{"formula": "GaInSSe", "sg": "P3m1", "case": "+2.4% biaxial strain parallel to (0001)", "xc": "PBE+D3(BJ)", "average volume per atom [Å3/atom]": 26}
{"formula": "nickel monoaluminide (NiAl)", "sg": "R-3m", "case": "CuPt-type before relaxation", "xc": "PET-OMAD-S (machine-learned potential)", "average volume per atom [Å3/atom]": 12, "expt.": "NiAl (Pm-3m): volume = 11.96 Å³/atom (diffraction)"}